{"compound": "Sb2SeSn2Te4", "space_group": "Cm", "method": "PBE", "remark": "doubtful: it includes the strain energy of another functional's geometry", "formation energy [eV/atom]": -0.19}
{"compound": "GeSb2Te4", "space_group": "R3m", "system": "sheet, 1 layer", "method": "LDA", "formation energy [eV/atom]": -0.06}
{"compound": "Ga2NAs", "space_group": "P3m1", "method": "MACE-MPA-0 (machine-learned potential)", "formation energy [eV/atom]": -0.14}
{"compound": "Ag6NbVO8", "space_group": "C2", "method": "PW91", "formation energy [eV/atom]": -1.21}
{"compound": "MgCdZn3S5", "space_group": "R3m", "method": "PBEsol", "formation energy [eV/atom]": -0.87}
{"compound": "MnP-type nickel monosilicide", "measured": "formation enthalpy = -86.1 kJ/mol (298 K)", "method": "PBE", "remark": "doubtful: it includes the strain energy of another functional's geometry", "formation energy [eV/atom]": -0.49}
{"compound": "Sc2YInO6 (scandium yttrium indium oxide)", "space_group": "R3", "method": "SevenNet-l3i5 (machine-learned potential)", "formation energy [eV/atom]": -3.02}
{"compound": "Bi3Se4 (bismuth selenide)", "space_group": "R-3m", "measured": "formation enthalpy = -204.5 kJ/mol (powder, 298 K, EMF of concentration cells)", "method": "PBE+D4", "remark": "doubtful: it includes the strain energy of another functional's geometry", "formation energy [eV/atom]": -0.33}
{"compound": "ordered In0.75Ga0.25Se0.5S0.5", "space_group": "P3m1", "method": "PET-OMat-S+D3(BJ) (machine-learned potential)", "formation energy [eV/atom]": -0.54}
{"compound": "ordered BeSe0.25S0.75", "space_group": "P-43m", "method": "PBE", "formation energy [eV/atom]": -0.99}
{"compound": "MoSeTe", "space_group": "P3m1", "system": "sheet, 1 layer", "method": "PET-OMAD-S (machine-learned potential)", "remark": "doubtful: it includes the strain energy of another functional's geometry", "formation energy [eV/atom]": -0.43}
{"compound": "GaAl5N6 (gallium aluminum nitride)", "space_group": "P31m", "method": "PBEsol", "formation energy [eV/atom]": -1.37}
{"compound": "Ag6In8BiSb (silver indium bismuth antimonide)", "space_group": "Cm", "method": "PBEsol", "formation energy [eV/atom]": 0.02}
{"compound": "MoW2VS8 (molybdenum tungsten vanadium sulfide)", "space_group": "Pmm2", "method": "r2SCAN+D3(BJ)", "formation energy [eV/atom]": -1.02}
{"compound": "Al3As2In3P4", "space_group": "Cm", "method": "PBEsol", "formation energy [eV/atom]": -0.35}
{"compound": "ordered Sn0.25Ge0.75F2", "space_group": "C2", "method": "r2SCAN+rVV10", "formation energy [eV/atom]": -2.27}
{"compound": "ordered LaB2O4Br0.5Cl0.5", "space_group": "P1", "method": "PBEsol", "formation energy [eV/atom]": -2.77}
{"compound": "HInO2", "space_group": "Pmn2_1", "method": "PBEsol", "remark": "doubtful: it includes the strain energy of another functional's geometry", "formation energy [eV/atom]": -1.48}
{"compound": "ordered Sn0.125Ge0.375Si0.5C", "space_group": "R3m", "method": "PET-MAD-S 1.6 (machine-learned potential)", "formation energy [eV/atom]": 0.12}
{"compound": "MgIn3 intermetallic", "space_group": "I4/mmm", "method": "PET-OMat-S (machine-learned potential)", "formation energy [eV/atom]": -0.06}
{"compound": "Zr5TiO6 (zirconium titanium oxide)", "space_group": "P-6", "method": "PBE", "formation energy [eV/atom]": -2.64}
{"compound": "FeCoNi2 intermetallic", "space_group": "Pmmm", "method": "PW91", "remark": "doubtful: it includes the strain energy of another functional's geometry", "formation energy [eV/atom]": -0.04}
{"compound": "MoGaAs (molybdenum gallium arsenide)", "space_group": "I4mm", "method": "PET-OMat-S (machine-learned potential)", "formation energy [eV/atom]": -0.18}
{"compound": "TiRhCoAl intermetallic", "space_group": "P4mm", "method": "PET-OMat-S (machine-learned potential)", "formation energy [eV/atom]": -0.74}